DFT results

| formula | symmetry | system | method | remark | result | expt. |
|---|---|---|---|---|---|---|
| Mg2GeO4 | P-3m1 | - | PBEsol | - | elastic modulus C33 325.9 GPa; elastic modulus C44 63.76 GPa; ν_VRH 0.266; longitudinal sound velocity v_l (polycrystalline) 7.081 km s⁻¹; transverse acoustic velocity v_T in polycrystalline form 3.997 km s⁻¹; Debye temperature Θ_D from the average sound velocity 595.0 K | Mg2GeO4 (olivine structure, Pnma): longitudinal speed of sound = 7.31 km/s (polycrystal, bulk density 4.038 g/cm3), transverse speed of sound = 4.16 km/s (polycrystal, bulk density 4.038 g/cm3) |
| Y3Mn2In3 | P-62m | - | PBEsol | - | electronic DOS in a window of about ±0.2 eV centered on the Fermi energy 1.106 states/eV per atom; spin polarisation near the Fermi level -31.54 %; maximum spin magnetic moment on a single atom 3.249 μB | - |
| VNbIn2O8 | P2, no. 3 | - | PBEsol | - | V/N 11.5 A^3/atom | - |
| Al5InP2As4 | P3m1, no. 156 | biaxial ε_∥ = -0.5%, (0001) plane | GFN1-xTB (tight binding) | - | ΔE vs. the undeformed cell 0.401 meV atom⁻¹; ⟨σ_∥⟩ (tension positive) -0.582 GPa | - |
| LaTaN2O | P21/c | - | r2SCAN | doubtful | directionally averaged hole effective mass (harmonic mean) 2.790 mₑ | - |
| HfWN2 | P-6 | +1.6% biaxial strain in the (10-10) plane, other dimensions held | MS1 | - | electronic DOS in a window of about ±0.4 eV centered on the Fermi energy 0.176 states/eV per atom | - |
| W3NbAl2N2 | P3m1 | - | r2SCAN | - | V/N 13.1 A^3/atom | - |
| WHfMn2O8 | Cmmm, no. 65 | - | PBEsol | - | lowest optical phonon frequency at Γ (imaginary shown as negative) 58.95 cm^-1 | - |
| KSbSe2 | P4/mbm, no. 127 | - | SevenNet-0 (machine-learned potential) | - | formation energy from the elements -0.58 eV atom⁻¹ | - |
| Cd2SeTe | P4/nmm | +1.5% uniaxial strain along [100] | r2SCAN | - | unit-cell edge length c 11.77 Å; ρ 6.921 g/cm³; mean distance to the closest neighbouring atom 2.827 Å; shortest bond length from Cd to its first coordination sphere 2.756 Å; longest Cd bond length in the first coordination shell 3.199 Å; mean strain normal to the load axis -0.491 % | - |
| KCsSF6 | P312, no. 149 | using the CsKSeF6 cell parameters | HSE06 | - | mean distance to the closest neighbouring atom 2.083 Å; mean distance d_avg of the 6 nearest atoms from the S site 1.849 Å | - |
| C6H6BFO2 | P2_1/c, no. 14 | biaxial ε_∥ = +2%, (010) plane | HSE06+D3 | - | longest F bond length in the first coordination shell 1.356 Å; strain perpendicular to the (010) plane -0.672 % | - |
| ordered Hg0.5Zn0.5S | R3m, no. 160 | - | AM05 | without LO-TO splitting | highest Γ-point phonon frequency 318 cm^-1 | - |
| GaFe6Ge | P-6m2, no. 187 | - | N12 | - | electronic DOS in a window of about ±0.2 eV centered on the Fermi energy 0.699 states/eV per atom; spin polarisation near the Fermi level -15.83 %; maximum spin magnetic moment on a single atom 2.082 μB | - |
| Ga2Ti2Fe | P4/mbm, no. 127 | - | r2SCAN | - | V/N 15.3 A^3/atom | - |
| ZrTlAg3S4 | P-43m, no. 215 | biaxial ε_∥ = -1%, (001) plane | PBEsol | - | V/N 25.7 A^3/atom | - |
| Fe3Co4Ge2 | P-3m1 | - | LDA | - | electronic DOS in a window of about ±0.2 eV centered on the Fermi energy 0.950 states/eV per atom; spin polarisation near the Fermi level -50.20 %; maximum spin magnetic moment on a single atom 2.626 μB | - |
| Ba2KO6I | Fm-3m, no. 225 | - | LDA | - | bulk modulus B 97 GPa | - |
| MnTe2 | P6_3mc, no. 186 | - | rev-vdW-DF2 | - | electronic DOS in a window of about ±0.2 eV centered on the Fermi energy 0.720 states/eV per atom; spin polarisation near the Fermi level -19.88 %; maximum spin magnetic moment on a single atom 2.906 μB | MnTe2 (Pa-3): ordered moment = 4.28 μB (for Mn, 4 K, neutron diffraction) |
| In6Sr2Ge | P-3m1, no. 164 | - | PBEsol | - | V/N 26.8 A^3/atom | - |
| CdLaAu2Zn2 | P-3m1 | - | HSE06 | - | computed band gap 0.00 eV | - |
| Bi3Ba2Au8Sb | Pm, no. 6 | - | r2SCAN | - | electronic DOS in a window of about ±0.4 eV centered on the Fermi energy 0.276 states/eV per atom | - |
| AlMn2WB4 | Pmmm, no. 47 | - | r2SCAN | - | formation energy from the elements -0.33 eV atom⁻¹ | - |
| WNbB2 | P-1, no. 2 | - | r2SCAN | - | ρ 11.44 g/cm³; mean distance to the closest neighbouring atom 2.108 Å | - |
| KAsHf2O6 | Amm2, no. 38 | - | r2SCAN+rVV10 | - | electron band mass 1.24 mₑ | - |
| Na2HgSiS3Se | Cm | - | BEEF-vdW | - | computed band gap 0.97 eV | - |
| δ-Ni2Al3 | - | +2.25% [1-100]/[0001] shear strain | PBEsol | - | computed band gap 0.00 eV | - |
| Pb2ZnPtO6 | R3, no. 146 | using the PtNiPb2O6 cell parameters | HSE06 | - | computed minimum direct band gap 1.518 eV | - |
| WSe2 | P-6m2, no. 187 | under an applied pressure of 0.5 GPa | LDA | - | computed band gap 1.00 eV | WSe2 (phase not stated) at ambient pressure: band gap = 1.2 eV (layer-type structure) |
| ZnLiBN2 | I-4m2, no. 119 | - | AM05+U | - | electron band mass 0.45 mₑ | - |
| TaHf3SiGe | Ama2, no. 40 | - | HSE03+SOC | - | computed band gap 0.00 eV | - |
| Nb7C2N5 | Immm, no. 71 | biaxial ε_∥ = -2%, (010) plane | r2SCAN | - | V/N 10.6 A^3/atom | - |